First-principles data

PBEsol gives hexagonal tungsten monocarbide (P-6m2) (at p = 2.5 GPa) a ρ(300 K) of 10.8 μΩ·cm. Experiment gives WC (P-6m2) at ambient pressure a resistivity of 19.2 μΩ cm (printed as conductivity).

r2SCAN predicts that α-sodium azide has a minimum Na–neighbor distance d_min of 2.437 Å.

MACE-MPA-0 (machine-learned potential) gives ScAl2N3 (P3m1) ([0001] axis strained by +3%, remaining dimensions unchanged) a strain energy per atom of 9.112 meV atom⁻¹ and an axial stress under uniaxial loading (tensile positive) of 8.035 GPa.

EAM (force field) predicts that face-centered cubic palladium (at p = 20 GPa) has a volume per atom of 13.5 Å^3/atom. In experiments on Pd (Fm-3m) at ambient pressure, the volume is 14.75 Å³/atom (diffraction).

MACE-MPA-0+D3(BJ) (machine-learned potential) gives ScInAl2N4 (P4mm) a volume per atom of 10.4 Å^3/atom.

Stillinger-Weber (force field) gives HgZn2SeTe2 (I-4m2) a min. optical phonon freq. at Γ (imag. as negative) of 58.96 1/cm.

PBE predicts that kotulskite (palladium monotelluride) (P6_3/mmc) (remark: doubtful) has a Fermi velocity averaged over the Fermi surface of 4.825 10⁵ m/s.

PBEsol gives MgBe2N2 (P-3m1) (under uniaxial strain of -1% in the [0001] direction) a strain energy per atom of 1.067 meV atom⁻¹ and an axial stress under uniaxial loading (tensile positive) of -4.031 GPa.